Formula; Space group; System; Theory; Remark; Result; lab value
Y6C3Se2S; C2/m; +1.5% isotropic strain within the (001) plane; PBEsol; -; lowest zone-centre optic mode frequency (negative when imaginary) 117.9 cm-1; -
RbAuO2; C2/m; -; SevenNet-l3i5+D3(BJ) (machine-learned potential); -; lowest zone-centre optic mode frequency (negative when imaginary) 58.17 cm-1; -
ordered Cs1.5Rb0.5S; P-4m2; at 0.5 gigapascals; MS2; -; calculated Eg 2.40 eV; -
CoWN2; P6_3mc; -; r2SCAN; not the ground state; volume 10.4 Å³/atom; -
manganese carbodiimide; R-3m; -; HSE06; -; net magnetization 0.00 Bohr magnetons per atom; -
Rb3Ag2AuCl6; C2/m; -; RS-DDH; -; calculated Eg 7.13 eV; -
La4S2TeSeH4; C2/m; -1.5% isotropic strain within the (010) plane; DSH+SOC; -; calculated minimum direct energy gap 2.923 eV; -
ordered Ga0.5Al0.5Sb0.75As0.25; Pmm2; -; r2SCAN; -; calculated Eg 0.51 eV; -
nickel niobate; C2/m; -; PET-OMat-S (machine-learned potential); -; "arithmetic mean of the Voigt and Reuss shear moduli 27.04 GPa; Hill-averaged Young's modulus 74.75 GPa; νH 0.382; polycrystalline longitudinal elastic wave velocity vl 5.356 km/s; polycrystalline transverse sound velocity 2.341 km/s; Debye temperature derived from elastic moduli 337.0 K"; -
ordered Sn0.5Si0.5O2; Cmmm; strained +3% in shear between [001] and [010]; r2SCAN; -; "average nearest-neighbor distance ⟨dNN⟩ 1.825 angstrom; shortest Si–X distance (X in the first shell) 1.753 angstrom; maximum distance from Si to its first-shell neighbors 1.891 angstrom"; -
MgAuSb; F-43m; fixed MgPtSb cell; r2SCAN; doubtful; "λep 0.124; average distance an electron travels between collisions at 300 K 33.66 nm"; -
NbMoSSe3; P3m1; -; rVV10; -; "electronic density of states near the Fermi level (within about 0.2 eV) 0.498 states/eV per atom; arithmetic mean of the Voigt and Reuss shear moduli 25.41 GPa; Hill-averaged Young's modulus 65.14 GPa; elastic stiffness c11 151.6 GPa; elastic stiffness c12 48.34 GPa; elastic stiffness c13 13.34 GPa"; -
L10 CoPt; P4/mmm; -1.2% uniaxial strain along [110]; LAK; -; net magnetization 1.24 Bohr magnetons per atom; unstrained CoPt (P4/mmm): net moment 1.2 μB/atom
B2Ga4As3Sb3; P3m1; -; r2SCAN+SOC; doubtful: it includes the strain energy of another functional's geometry; formation enthalpy 0.11 eV/atom; -
K4CdBi2; R-3m; -; PBEsol; -; bulk modulus B0 12 GPa; -
MgMo2Se4; Fd-3m; -; HISS; not the ground state; calculated Eg 1.80 eV; -
BaHfAs2O8; P-3; -; PBEsol; doubtful; hole effective mass mh* harmonically averaged over directions 2.077 m_e; -
Ba2Ca2IBr7; Cm; -; rVV10; without LO-TO splitting; maximum zone-center phonon frequency (no LO-TO splitting) 199 cm-1; -
Ir2NiGa; P4/mmm; -; r2SCAN; -; volume 13.0 Å³/atom; -
Ti3Mo2Ge3C8; P3m1; on the lattice of Ti3Mo2Si3C8; LDA; -; electronic density of states near the Fermi level (within about 0.4 eV) 0.318 states/eV per atom; -
CaAs3; C2/m; -; WC; doubtful: it includes the strain energy of another functional's geometry; formation enthalpy -0.57 eV/atom; -
ordered Hf0.75Ti0.25RhBi; P-43m; -; HSE06; -; "D_calc 12.04 g/cm³; average nearest-neighbor distance ⟨dNN⟩ 2.727 angstrom; a-axis length 6.320 angstrom; avg. NN distance at the Bi site (4 neighbors) 2.737 angstrom"; -
yttrium oxybromide; P4/nmm; fixed LaOBr cell; G0W0+BSE; -; RI at 589 nm (incl. excitons) 2.142; -
ordered Cd0.5Hg0.25Zn0.25S0.25Te0.75; Amm2; -; r2SCAN+SOC; -; mixing enthalpy with respect to Amm2 Cd3ZnSTe3 and Amm2 Hg3ZnSTe3 -8.675 meV per atom; -